{"formula": "CaAl2S2Se2", "sg": "#66", "case": "neutral native aluminum interstitial (Al_i), 56-atom cell", "xc": "hybrid DFT (HSE06)", "theoretical widest band gap in the vicinity of the Fermi level [eV]": 1.980, "theoretical HOMO-LUMO gap [eV]": 1.415, "net spin magnetic moment per cell [Bohr magnetons]": 1, "highest spin moment of any atom [Bohr magnetons]": 0.352}
{"formula": "ordered Mg0.25Cd0.25Zn0.5O", "sg": "#121", "xc": "DFT (PBEsol)", "theoretical widest band gap in the vicinity of the Fermi level [eV]": 0.806, "theoretical HOMO-LUMO gap [eV]": 0.806}
{"formula": "ordered In0.75Ga0.25Se0.5S0.5", "sg": "#156", "xc": "RS-DDH", "theoretical widest band gap in the vicinity of the Fermi level [eV]": 1.492, "theoretical HOMO-LUMO gap [eV]": 1.492}
{"formula": "MgCd2Se3", "sg": "P1", "xc": "hybrid DFT (HSE06)", "theoretical widest band gap in the vicinity of the Fermi level [eV]": 2.025, "theoretical HOMO-LUMO gap [eV]": 2.025}
{"formula": "K3NaFe2O8", "sg": "P-3m1", "xc": "hybrid DFT (HSE06)", "theoretical widest band gap in the vicinity of the Fermi level [eV]": 3.165, "theoretical HOMO-LUMO gap [eV]": 3.165, "highest spin moment of any atom [Bohr magnetons]": 1.484}
{"formula": "MgBe2S3", "sg": "Cc", "case": "Se substituting for S (next to 2 Be), 1 in 18", "xc": "mBJ", "theoretical widest band gap in the vicinity of the Fermi level [eV]": 4.330, "theoretical HOMO-LUMO gap [eV]": 4.330}
{"formula": "stannite Cu2ZnSiTe4", "case": "substitutional bismuth on the tellurium site (BiTe), 1 in 16", "xc": "hybrid DFT (HSE06)", "theoretical widest band gap in the vicinity of the Fermi level [eV]": 0.392, "theoretical HOMO-LUMO gap [eV]": 0.000, "experiment": "undoped Cu2ZnSiTe4 (stannite, I-42m): band gap = 1.47 eV (300 K, direct)"}
{"formula": "Ba2LaTaO6", "sg": "#148", "case": "substitutional scandium on the tantalum site (ScTa), 1 in 4", "xc": "r2SCAN0", "theoretical widest band gap in the vicinity of the Fermi level [eV]": 4.609, "theoretical HOMO-LUMO gap [eV]": 0.000, "net spin magnetic moment per cell [Bohr magnetons]": 2, "highest spin moment of any atom [Bohr magnetons]": 0.346}
{"formula": "Mg2Mo3O8", "sg": "#186", "case": "substitutional beryllium on the magnesium site (BeMg) (4-fold site), 1 in 4", "xc": "DD-RSH-CAM+SOC", "remark": "doubtful: this method may have relaxed the cell to another structure than the given one", "theoretical widest band gap in the vicinity of the Fermi level [eV]": 2.299, "theoretical HOMO-LUMO gap [eV]": 2.299}
{"formula": "enargite-type Cu3PS4", "case": "substitutional tellurium on the copper site (TeCu) (site 1 of 2), 1 in 12", "xc": "vdW-DF-C09", "remark": "doubtful", "theoretical widest band gap in the vicinity of the Fermi level [eV]": 0.314}
{"formula": "Hf2TiSiC4", "sg": "#156", "xc": "BLYP", "theoretical widest band gap in the vicinity of the Fermi level [eV]": 0.883, "theoretical HOMO-LUMO gap [eV]": 0.883}
{"formula": "PtS2", "sg": "#227", "xc": "DD-r2SCANH", "theoretical widest band gap in the vicinity of the Fermi level [eV]": 2.096, "theoretical HOMO-LUMO gap [eV]": 2.096, "experiment": "PtS2 (P-3m1): band gap = 0.7 eV (powder, quoted from Hulliger)"}
{"formula": "Na2MnTeO6", "sg": "#146", "case": "substitutional fluorine on the oxygen site (FO) (3-fold site), 1 in 24", "xc": "DD-r2SCANH", "theoretical widest band gap in the vicinity of the Fermi level [eV]": 3.739, "theoretical HOMO-LUMO gap [eV]": 3.739, "net spin magnetic moment per cell [Bohr magnetons]": 13, "highest spin moment of any atom [Bohr magnetons]": 3.534}
{"formula": "Cs2MoOBr5", "sg": "I4mm", "case": "S substituting for O, 1 in 4", "xc": "AM05", "theoretical widest band gap in the vicinity of the Fermi level [eV]": 0.365, "theoretical HOMO-LUMO gap [eV]": 0.365}
{"formula": "ordered Mg0.125Cd0.375Hg0.5Te", "sg": "#6", "xc": "r2SCAN+rVV10", "theoretical widest band gap in the vicinity of the Fermi level [eV]": 0.479, "theoretical HOMO-LUMO gap [eV]": 0.479}
{"formula": "SrBi2O4", "sg": "#12", "case": "substitutional bromine on the oxygen site (BrO) (site 3 of 4), 1 in 16", "xc": "HSE06+D3(BJ)", "theoretical widest band gap in the vicinity of the Fermi level [eV]": 3.132, "theoretical HOMO-LUMO gap [eV]": 0.000}
{"formula": "AgAl3As2Te2", "sg": "#115", "case": "substitutional sulfur on the tellurium site (STe), 1 in 8", "xc": "evGW@r2SCAN", "theoretical widest band gap in the vicinity of the Fermi level [eV]": 1.553, "theoretical HOMO-LUMO gap [eV]": 1.553}
{"formula": "In7HgP4As4", "sg": "#1", "case": "far pair", "xc": "hybrid DFT (HSE06)", "theoretical widest band gap in the vicinity of the Fermi level [eV]": 0.557, "theoretical HOMO-LUMO gap [eV]": 0.000}
{"formula": "ordered Cd0.125Zn0.875O", "sg": "#25", "case": "neutral zinc vacancy defect (VZn) (site 4 of 4), 32-atom cell", "xc": "hybrid DFT (HSE06)", "theoretical widest band gap in the vicinity of the Fermi level [eV]": 1.051, "theoretical HOMO-LUMO gap [eV]": 0.121, "net spin magnetic moment per cell [Bohr magnetons]": 2, "highest spin moment of any atom [Bohr magnetons]": 0.431}
{"formula": "GeSi5", "sg": "#187", "case": "neutral silicon antisite on the germanium site (SiGe), 48-atom cell", "xc": "DD-RSH-CAM", "theoretical widest band gap in the vicinity of the Fermi level [eV]": 0.835, "theoretical HOMO-LUMO gap [eV]": 0.835}
{"formula": "LiSrCrF6", "sg": "P312", "case": "neutral F vacancy, 27-atom cell", "xc": "RS-DDH", "theoretical widest band gap in the vicinity of the Fermi level [eV]": 5.832, "theoretical HOMO-LUMO gap [eV]": 5.832, "net spin magnetic moment per cell [Bohr magnetons]": 10, "highest spin moment of any atom [Bohr magnetons]": 3.629}
{"formula": "GaAl6P2As5", "sg": "R3m", "case": "Zn substituting for Al (site 6 of 6), 1 in 18", "xc": "hybrid DFT (HSE06)", "theoretical widest band gap in the vicinity of the Fermi level [eV]": 1.796, "theoretical HOMO-LUMO gap [eV]": 0.000}
{"formula": "BeO", "sg": "P63/m", "case": "neutral He interstitial, 36-atom cell", "xc": "hybrid DFT (HSE06)", "theoretical widest band gap in the vicinity of the Fermi level [eV]": 8.741, "theoretical HOMO-LUMO gap [eV]": 8.741, "experiment": "undoped BeO (P63mc): band gap = 10.5 eV (300 K, average over anisotropy)"}
{"formula": "GaN", "sg": "#136", "case": "neutral nitrogen vacancy defect (VN), 32-atom cell", "xc": "hybrid DFT (HSE06)", "theoretical widest band gap in the vicinity of the Fermi level [eV]": 3.176, "theoretical HOMO-LUMO gap [eV]": 0.000, "experiment": "undoped GaN (wurtzite, P63mc): band gap = 3.5 eV (300 K)"}